Calculated properties

## Cd3PdN [Pm-3m]
DFT-r2SCAN results
theoretical energy band gap: 0.00 eV

## PbZrSi₃Ge₅ [P1, #1]
DFT-PBEsol results
mean density of states in a window of roughly ±0.2 eV centred on E_F: 0.405 states/eV per atom

## MgZn4S3Se2 [R3m], -2.4% biaxial strain in the (0001) plane
DFT-PBEsol results
unit-cell parameter a: 3.810 angstrom
c lattice constant: 48.86 angstrom
crystallographic density D_x: 4.378 g/cm^3
average nearest-neighbour interatomic distance: 2.338 angstrom
shortest bond length from Zn to its first coordination sphere: 2.309 angstrom
longest Zn bond length in the first coordination shell: 2.432 angstrom

## wurtzite BeO [P63mc]
HSE06@PBE results
theoretical min. direct gap: 9.287 eV
experiment: band gap 10.59 eV (ground-state structure, not zinc-blende)

## InGaAsN [R3m, #160]
PET-OMAD-S (machine-learned potential) results
B_0: 74 GPa

## MgGeSb₂ [Pna2₁, #33], +1% (001) biaxial strain
PET-OMat-S+D3(BJ) (machine-learned potential) results
elastic strain energy: 1.571 meV/atom
average of the two in-plane principal stresses (tension taken as positive): 0.803 GPa

## MnAs [P6₃/mmc, #194], initialized in the wurtzite phase
DFT-PBEsol results
remark: not the ground state
mean density of states in a window of roughly ±0.2 eV centred on E_F: 0.963 states/eV per atom
Fermi velocity averaged over the Fermi surface: 3.373 10⁵ m/s
DOS spin polarization near E_F: -28.67 %
largest local spin magnetic moment μ_spin: 3.047 μB
structural energy difference relative to the Pnma form: 439.5 meV/atom
experiment: ordered moment 2.7 μB (powder, for Mn, 293 K, form factor extrapolated to H = 0, neutron diffraction)

## NiFe₃B₄ [Imm2, #44], -3% axial strain in the [001] direction
DFT-PBEsol results
longest Ni bond length in the first coordination shell: 2.135 angstrom
average transverse strain: 0.923 %

## ordered Sn₀.₅Ge₀.₅O₂ [P4̄2₁m, #113]
DFT-PBEsol results
B_0: 205 GPa

## SnSe [Pm3̄m, #221]
WC results
remark: doubtful: it includes the strain energy of another functional's geometry
ΔE relative to the B1 phase: 203.2 meV/atom

## WMoS2Se2 [P3m1], -2.4% biaxial strain in the (0001) plane
SevenNet-l3i5+D3(BJ) (machine-learned potential) results
remark: without LO-TO splitting
highest optical phonon frequency at Γ: 430 cm⁻¹

## AgCoMn₂Sb₂ [R3m, #160], -1% axial strain in the [112̄0] direction
vdW-DF-C09 results
total magnetic moment per atom: 1.34 μB per atom

## In2O3 [P3121], -1% biaxial strain in the (11-20) plane
RPBE results
remark: doubtful
harmonic mean of the directional hole effective masses: 2.019 m0

## InAlSe3 [R-3]
PET-OMAD-S (machine-learned potential) results
remark: without LO-TO splitting
highest optical phonon frequency at Γ: 305 cm⁻¹

## ordered Sn₀.₂₅Si₁.₂₅Ge₀.₅C [P3m1, #156], +2.4% axial strain in the [11̄00] direction
GFN1-xTB (tight binding) results
mean density of states in a window of roughly ±0.4 eV centred on E_F: 0.108 states/eV per atom
elastic strain energy: 4.521 meV/atom
uniaxial stress σ (positive in tension): 4.084 GPa

## PdPbS₂ [Imma, #74], pressure: 8 GPa
WC results
theoretical energy band gap: 0.00 eV

## Zn₂MgSe₃ [Imm2, #44], +4.5% axial strain in the [001] direction
GLLB-SC results
theoretical energy band gap: 2.90 eV

## calcite-type FeBO₃, ferromagnetic (0001) planes stacked antiferromagnetically
rSCAN results
total magnetic moment per atom: 0.00 μB per atom

## In [I4/mmm], +3% biaxial strain in the (001) plane
PET-OMAD-S (machine-learned potential) results
mean atomic volume: 25.7 Å^3/atom
experiment: unstrained In (I4/mmm): volume 26.14 Å³/atom (diffraction)

## Nb₂Pd₃Se₈ [Pbam, #55], -3.6% (010) biaxial strain
DFT-PBE results
unit-cell parameter a: 10.83 angstrom
lattice constant b: 15.91 angstrom
c lattice constant: 3.482 angstrom
crystallographic density D_x: 6.294 g/cm^3
average nearest-neighbour interatomic distance: 2.491 angstrom
shortest bond length from Se to its first coordination sphere: 2.464 angstrom

## PtZrSi₄ [Amm2, #38]
DFT-PBEsol results
mean atomic volume: 15.2 Å^3/atom

## ordered RuGe₀.₂₅Si₀.₇₅ [R3, #146]
DFT-PBE results
mean atomic volume: 13.6 Å^3/atom

## FeCoPd2 [F-43m], on the lattice of FeCoNi2
DFT-r2SCAN results
mean density of states in a window of roughly ±0.2 eV centred on E_F: 0.665 states/eV per atom
Fermi velocity averaged over the Fermi surface: 3.749 10⁵ m/s
DOS spin polarization near E_F: -61.25 %
largest local spin magnetic moment μ_spin: 2.985 μB

## ordered Hf₀.₂₅Ti₀.₇₅C [C2/m, #12]
DFT (LDA) results
mean density of states in a window of roughly ±0.2 eV centred on E_F: 0.151 states/eV per atom